Calculated properties

Crystal & Symmetry & System & Method & Remark & Result & measured \\
\hline
Li5InO4 & Pmmn & - & r²SCAN & - & ΔH$_f$ -1.9 eV atom⁻¹ & - \\
rhombohedral AgSbTeS & R3m & - & vdW-DF3-opt2 & - & volume 24 A^3/atom & - \\
tetragonal lead chromate (PbCrO$_4$) & I4$_1$/amd & (100) facet, non-spin-polarized & r2SCAN+rVV10 & - & surface energy 0.3 J/m^2 & - \\
trigonal NiP$_2$Se$_7$ & P$\bar{3}$m1 & - & r2SCAN+rVV10 & - & ΔH$_f$ 0.1 eV atom⁻¹ & - \\
orthorhombic MoMg$_3$N$_4$ & Pmn2$_1$ & - & a learned potential, on a structure that the potential relaxed and DFT didn't & - & mean atomic volume of the structure optimised with a machine-learned potential and not with DFT 12.73 A^3/atom; MLIP formation energy (MLIP-relaxed structure, no DFT relaxation) -0.851 eV atom⁻¹; ML-potential decomposition energy (negative if stable, structure relaxed by the potential and not by DFT) 7 meV per atom & - \\
rhombohedral Ca$_3$SbP & R3c & - & r²SCAN & - & volume 32 A^3/atom & - \\
orthorhombic MoMn$_2$O$_6$ & Aea2 & - & r2SCAN+U & - & G 49 GPa; modulus of elasticity in tension 124 GPa & - \\
orthorhombic SnAg$_2$Te$_2$S & Cmc2$_1$ & - & G0W0 with spin-orbit coupling & - & theoretical bandgap 0.4 eV & - \\
Nb2Cr4C3 & Pnma & - & r²SCAN & - & net spin moment 0.0 μB per atom & - \\
monoclinic Sr$_5$C$_2$Te & Cm & - & r²SCAN & - & theoretical bandgap 0.0 eV & - \\
hexagonal Ni$_4$Sb$_3$Te$_2$ & P$\bar{6}$m2 & - & r²SCAN & - & volume 20 A^3/atom & - \\
Ti3N & Cmmm & - & r²SCAN & - & ρ$_{calc}$ 4.78 g/cm³; decomposition energy ΔE$_d$ (compound minus competing phases) 19 meV per atom; cohesive energy per atom 5.78 eV atom⁻¹; DOS at E$_F$ 0.53 per eV per atom & - \\
CeMnFeB6 & Imm2 & - & r²SCAN & - & bulk modulus B$_0$ 206 GPa & - \\
hexagonal PdRu$_3$ & P6$_3$/mmc & - & r²SCAN & - & ΔH$_f$ 0.2 eV atom⁻¹ & - \\
monoclinic Zn$_3$Ba$_3$N$_4$ & Cm & non-spin-polarized & r²SCAN & - & volume 21 A^3/atom & - \\
tetragonal Rh$_3$Fe$_2$Si & P4/mmm & - & r²SCAN & the magnetic order is undecided & maximum magnetic moment on an individual atom 3.37 μ_B; net magnetization 1.22 T; spin polarization ratio at the Fermi energy (absolute value) 44 %; energy by which FM order is favored over the best competing order 0.0 meV per magnetic atom & - \\
Mn2GaGe & I4/mmm & - & r²SCAN & - & bulk modulus B$_0$ 94 GPa & - \\
cubic MnSr$_2$GeO$_6$ & Fm$\bar{3}$m & double counting: following, kelvin: 600 & r2SCAN+DMFT at 600 K & - & magnetic-ion share of the DMFT DOS at the gap edge where that share is smaller (0 if gapless or if a wide band sets the gap) 61 % & - \\
rhombohedral Mo$_2$SnCdO$_6$ & R3 & - & r2SCAN+U & - & G 63 GPa; modulus of elasticity in tension 169 GPa & - \\
tetragonal NbCrO$_5$ & P4/nmm & - & r2SCAN+U+rVV10 & - & net spin moment 0.1 μB per atom & - \\
Ca4CoN4 & I4/m & (100) surface & r²SCAN & perhaps lowered by a distortion & surface energy 0.4 J/m^2 & - \\
monoclinic cupric oxide (CuO) & C2/c & - & r2SCAN+U & - & G 47 GPa; modulus of elasticity in tension 127 GPa & - \\
Ag3Ni2O6 & C2/m & - & r²SCAN & - & maximum magnetic moment on an individual atom 0.14 μ_B; net magnetization 0.09 T; spin polarization ratio at the Fermi energy (absolute value) 92 %; energy by which FM order is favored over the best competing order 12 meV per magnetic atom & - \\
tetragonal ZnPdMn & P4/mmm & - & r²SCAN & - & bulk modulus B$_0$ 122 GPa & - \\
V3O4 & P2 & - & r2SCAN+U & - & theoretical bandgap 0.0 eV & - \\
orthorhombic Fe$_3$V$_{14}$B$_2$ & Cmmm & - & r²SCAN & - & G 72 GPa; modulus of elasticity in tension 189 GPa & - \\
tetragonal SnZn$_2$Co & P4$_2$/mnm & - & r2SCAN+rVV10 & - & bulk modulus B$_0$ 101 GPa & - \\
AlB2-type manganese diboride & - & - & r²SCAN & - & bulk modulus B$_0$ 196 GPa & bulk modulus = 169.9 GPa (powder, X-ray diffraction in a diamond anvil cell) \\
monoclinic AlScP & P2$_1$/c & - & r2SCAN+rVV10 & - & net spin moment 0.0 μB per atom & - \\
MnFeF5 & C2/c & (10-2) surface & r2SCAN+U & - & surface energy 0.5 J/m^2 & - \\
orthorhombic Ir$_3$Ni$_4$Ta$_2$Se & Cmmm & - & r2SCAN+rVV10 & the magnetic order is undecided & net spin moment 0.0 μB per atom & - \\
tetragonal Sc$_2$SrO$_2$ & P4/mmm & - & r²SCAN & - & net spin moment 0.0 μB per atom & - \\